First-principles data

1. K2GaBO4 in F-43m: r2SCAN V/N 13 Å^3/atom
2. La2Cu2ZnSn in Pc: r2SCAN V/N 23 Å^3/atom
3. 2H-tungsten diselenide, -1.5% biaxial strain parallel to (0001): PBE+D3(BJ) V/N 19 Å^3/atom; vs lab value: unstrained WSe2 (P63/mmc): volume = 20.26 Å³/atom (diffraction)
4. Li2CdZnP2 in R3m, No. 160, uniaxial strain ε = -3% along [1-100]: PBE V/N 17 Å^3/atom
5. CdSb in Pbca, -3% biaxial strain in the (010) plane: r²SCAN+rVV10 V/N 28 Å^3/atom; vs lab value: unstrained CdSb (Pbca): volume = 28.46 Å³/atom (diffraction)
6. manganese selenide in R-3m, No. 166: PBEsol V/N 19 Å^3/atom; vs lab value: MnSe (P63mc): volume = 24.70 Å³/atom (diffraction)
7. aluminum, at 4 GPa: r2SCAN V/N 15 Å^3/atom; vs lab value: Al (Fm-3m) at ambient pressure: volume = 16.60 Å³/atom (diffraction)
8. Ag2CuSn in P2_1/m, No. 11, -1.5% biaxial strain parallel to (010): MACE-MPA-0 (machine-learned potential) V/N 18 Å^3/atom